HSE06+D3(BJ) predicts that CdO₄Sn₃ in #107 has a calculated smallest direct gap of 1.839 eV and a hole mass (harmonic mean over directions) of 0.632 m_e. DFT-HSE06 gives CaPb₂S₃ in #164 a calculated smallest direct gap of 1.685 eV, a shear modulus (Hill average) of 34.10 GPa, a Young's modulus (Hill average) of 85.59 GPa, an elastic constant C11 of 99.11 GPa, an elastic constant C12 of 31.43 GPa and an elastic constant C13 of 42.31 GPa. DFT-r2SCAN predicts that Ca₂MgO₆Rh in #148 (-3.6% biaxial strain parallel to (0001)) (remark: not the ground state; doubtful) has an energy relative to the unstrained cell of 29.99 meV/atom. DFT-HSE06 predicts that GeRe₃ in #139 (remark: doubtful: it includes the strain energy of another functional's geometry) has an energy of formation of 0.40 eV/atom. In the lab, TiSe2 (P-3m1) shows a volume of 21.80 Å³/atom (diffraction). rev-vdW-DF2 predicts that TiSe2 in P63/mmc has a volume of 22.0 Å³/atom. DFT-r2SCAN predicts that Cu₂LiSc₄Zn in #166 has an elastic constant C33 of 130.0 GPa, an elastic constant C44 of 32.33 GPa, a Poisson's ratio (Hill average) of 0.291, a longitudinal speed of sound in a polycrystal of 5.303 km/s, a transverse speed of sound in a polycrystal of 2.881 km/s and an elastic Debye temperature of 365.0 K. Stillinger-Weber (force field) predicts that zinc blende HgS (+1.2% [110] uniaxial strain) has an energy relative to the unstrained cell of 0.758 meV/atom and a uniaxial stress, positive in tension of 0.807 GPa. TM gives OPu in #166 (remark: doubtful: it includes the strain energy of another functional's geometry) an energy of formation of -2.87 eV/atom. DFT-r2SCAN gives V2Os in P-3m1 a density of states within about 0.2 eV of the Fermi level of 0.590 states/eV per atom and a mean Fermi velocity of 4.938 10⁵ m/s. DFT-HSE06 predicts that Sc4CoCu2Ga in R-3m (+1.2% biaxial strain in the (10-10) plane) has a density of states within about 0.2 eV of the Fermi level of 0.488 states/eV per atom, an energy relative to the unstrained cell of 2.459 meV/atom and a mean in-plane stress, positive in tension of 1.905 GPa. r2SCAN+D3(BJ) gives BrOSb in #129 a volume of 19.7 Å³/atom. PET-OMat-S (machine-learned potential) gives BaGa2Te4 in Cccm an energy of formation of -0.80 eV/atom. EAM (force field) gives FeMoTi₆ in #139 a shear modulus (Hill average) of 41.13 GPa, a Young's modulus (Hill average) of 111.5 GPa, an elastic constant C11 of 218.8 GPa, an elastic constant C12 of 47.47 GPa, an elastic constant C13 of 120.6 GPa and an elastic constant C33 of 138.3 GPa. As measured, Cl2Hg (Cl2Hg type, Pnma) has a formation enthalpy of -55 kcal/mol, or -0.795 eV/atom (298 K). r2SCAN+D3(BJ) gives Cl₂Hg in #225 an energy of formation of -0.57 eV/atom. rev-vdW-DF2 predicts that At₂Mg in #164 has a hole mass (harmonic mean over directions) of 0.451 m_e, a shear modulus (Hill average) of 9.20 GPa, a Young's modulus (Hill average) of 23.32 GPa, an elastic constant C11 of 42.18 GPa and an elastic constant C12 of 13.08 GPa. MVS gives α-quartz O₂Si (strained +1.5% in shear between [0001] and [112̄0]) (remark: doubtful) a hole mass (harmonic mean over directions) of 3.276 m_e. Measurements on BiF3 (Fm-3m) at ambient pressure find a volume of 12.10 Å³/atom (295 K, diffraction). DFT-PBEsol gives BiF₃ in #194 (under 10 GPa) a volume of 12.0 Å³/atom. DFT (LDA) gives rock salt CdO (+1.5% [001] uniaxial strain) an energy relative to the unstrained cell of 1.248 meV/atom and a uniaxial stress, positive in tension of 2.142 GPa. DFT-r2SCAN gives Al₄IrNi₂Pt in #107 (+1.5% [110] uniaxial strain) a volume of 13.0 Å³/atom. DFT-HSE06 predicts that Gd2C in R-3m (-3% uniaxial strain along [0001], other dimensions held) has a calculated band gap of 0.00 eV. HISS predicts that Cu₃Pt₃Rh₂ in #21 (in the unit cell of Rh₂Ir₃Pt₃) has a density of states within about 0.2 eV of the Fermi level of 0.594 states/eV per atom. AM05 gives InLi₈ in #139 a lowest optical phonon at the zone centre (negative if imaginary) of 130.0 cm⁻¹. In the lab, C8H8N2O2 (C2/c) at ambient pressure shows a volume of 9.38 Å³/atom (133 K, diffraction). HSE06+D3(BJ) predicts that C₈H₈N₂O₂ in #15 (under 4.5 GPa) has a volume of 7.6 Å³/atom. DFT-PBEsol predicts that ReTa₄ in #87 (under 10 GPa) has a calculated band gap of 0.00 eV. rVV10 gives C₆H₁₀Cl₄N₄Ni in #2 a lowest optical phonon at the zone centre (negative if imaginary) of 39.70 cm⁻¹. DFT-PBEsol gives Co₄NbTi₃ in #166 an energy of formation of -0.33 eV/atom. When unstrained BMn (Pnma) is measured, the band gap is 0 eV (a metal, no gap). r2SCAN-L predicts that FeB-type BMn (-0.75% biaxial strain parallel to (010)) has a calculated band gap of 0.00 eV. Measurements on CuNi2Sn (Fm-3m) find a volume of 13.05 Å³/atom (diffraction). DFT-r2SCAN gives CuNi₂Sn in #123 a volume of 13.0 Å³/atom. DFT-r2SCAN predicts that Mo₂OsTe₄ in #2 has a volume of 26.0 Å³/atom. DFT-PBEsol gives HgSeSn in #160 an energy of formation of -0.10 eV/atom. BLYP predicts that LaIrCoO6 in P312 (at 2 GPa) has a density of states within about 0.2 eV of the Fermi level of 0.463 states/eV per atom, a spin polarisation near the Fermi level of 10.65 % and a largest spin moment on one atom of 1.064 μB. DFT-PBEsol gives Ag₆AsPS₆ in #146 (under 1.5 GPa) a volume of 19.5 Å³/atom.